DFT results

formula & space group & theory & remark & Pugh's ratio B/G & longitudinal sound velocity [km/s] & S-wave velocity V$_{S}$ [km/s] & average elastic wave velocity v$_{m}$ [km/s] & Θ$_{D}$ [K] & minimal lattice thermal conductivity (k$_{min}$) [W/(m·K)] & expt. \\
\hline
Os$_{2}$Zr$_{4}$N & Fd$\bar{3}$m & r²SCAN & metallic, and in good metals electrons carry most of the heat & 2.10 & 5.61 & 3.03 & 3.38 & 392 & 0.98 & - \\
Al$_{11}$Mg$_{17}$Ge & Cm & r²SCAN & metallic, and in good metals electrons carry most of the heat & 2.02 & 6.28 & 3.43 & 3.83 & 422 & 1.0 & - \\
AuPt$_{5}$Fe$_{4}$ & P4/mmm & r²SCAN & metallic, and in good metals electrons carry most of the heat & 3.16 & 4.31 & 2.04 & 2.29 & 280 & 0.79 & - \\
InPdMg$_{3}$ & C2/m & r²SCAN & metallic, and in good metals electrons carry most of the heat & 1.73 & 4.67 & 2.67 & 2.96 & 322 & 0.74 & - \\
Hf$_{2}$Sr$_{2}$BaO$_{7}$ & I4/mmm & r²SCAN & - & 1.68 & 6.01 & 3.47 & 3.85 & 465 & 1.2 & - \\
SrZn(CN2)2 & Cmcm & r²SCAN & - & 4.04 & 5.36 & 2.31 & 2.61 & 320 & 0.94 & - \\
InScY$_{6}$ & P4/mmm & r²SCAN & metallic, and in good metals electrons carry most of the heat & 1.72 & 4.14 & 2.37 & 2.63 & 252 & 0.51 & - \\
ZrNi$_{3}$S$_{3}$ & R$\bar{3}$ & r²SCAN & metallic, and in good metals electrons carry most of the heat & 2.02 & 6.04 & 3.30 & 3.68 & 445 & 1.2 & - \\
CuMn$_{2}$Sr$_{2}$As$_{2}$O$_{2}$ & I$\bar{4}$m2 & r²SCAN & metallic, and in good metals electrons carry most of the heat & 1.41 & 5.18 & 3.13 & 3.46 & 401 & 0.96 & CuMn2Sr2As2O2 (alloy, I4/mmm): Debye temperature = 260 K (calorimetric, T^3 term of heat capacity) \\
CaP (calcium monophosphide) & P$\bar{6}$2m & r²SCAN & - & 1.55 & 6.55 & 3.86 & 4.28 & 441 & 0.95 & - \\
Fe$_{12}$Tb$_{2}$P$_{7}$ & Pm & r²SCAN & metallic, and in good metals electrons carry most of the heat & 1.55 & 5.58 & 3.28 & 3.64 & 462 & 1.2 & - \\
La2Ni2Zn3Al & Cm & r²SCAN & metallic, and in good metals electrons carry most of the heat & 2.35 & 4.20 & 2.19 & 2.45 & 275 & 0.68 & - \\
RuFe$_{3}$Zr$_{2}$ & P6$_{3}$/mmc & r²SCAN & metallic, and in good metals electrons carry most of the heat & 2.19 & 5.52 & 2.94 & 3.29 & 394 & 1.0 & - \\
Rh$_{5}$La$_{2}$As$_{2}$ & P4/mmm & r²SCAN & metallic, and in good metals electrons carry most of the heat & 2.36 & 4.51 & 2.35 & 2.63 & 296 & 0.74 & - \\
NiSiP$_{2}$ & P$\bar{4}$m2 & r²SCAN & metallic, and in good metals electrons carry most of the heat & 2.52 & 6.98 & 3.55 & 3.98 & 464 & 1.2 & - \\
Bi$_{3}$La$_{8}$AsTe$_{4}$ & R$\bar{3}$m & r2SCAN+rVV10 & metallic, and in good metals electrons carry most of the heat & 1.85 & 3.77 & 2.11 & 2.35 & 216 & 0.42 & - \\
K$_{2}$U$_{3}$O$_{14}$Te$_{2}$ & P$\bar{1}$ & r²SCAN & - & 1.56 & 3.26 & 1.92 & 2.12 & 246 & 0.59 & - \\
La$_{2}$S$_{6}$O$_{21}$ & P$\bar{1}$ & r²SCAN & - & 1.94 & 4.45 & 2.46 & 2.74 & 337 & 0.89 & - \\
WYN$_{2}$ & Pnma & r²SCAN & metallic, and in good metals electrons carry most of the heat & 1.52 & 6.61 & 3.91 & 4.34 & 564 & 1.5 & - \\
YMg2Rh3 & P-3m1 & r²SCAN & metallic, and in good metals electrons carry most of the heat & 2.26 & 5.07 & 2.67 & 2.99 & 350 & 0.89 & - \\
Zn$_{5}$Pt$_{6}$Ti & C2/m & r²SCAN & metallic, and in good metals electrons carry most of the heat & 2.66 & 4.50 & 2.25 & 2.53 & 309 & 0.85 & - \\
GaIn$_{2}$Ag$_{8}$ & C2/m & r²SCAN & metallic, and in good metals electrons carry most of the heat & 4.59 & 3.47 & 1.42 & 1.61 & 183 & 0.51 & - \\
Ba2La3Si3O12F & P63/m & r²SCAN & - & 2.19 & 5.78 & 3.08 & 3.44 & 414 & 1.1 & - \\
AlZn$_{2}$La$_{2}$ & C2/m & r²SCAN & metallic, and in good metals electrons carry most of the heat & 2.21 & 3.70 & 1.97 & 2.20 & 224 & 0.50 & - \\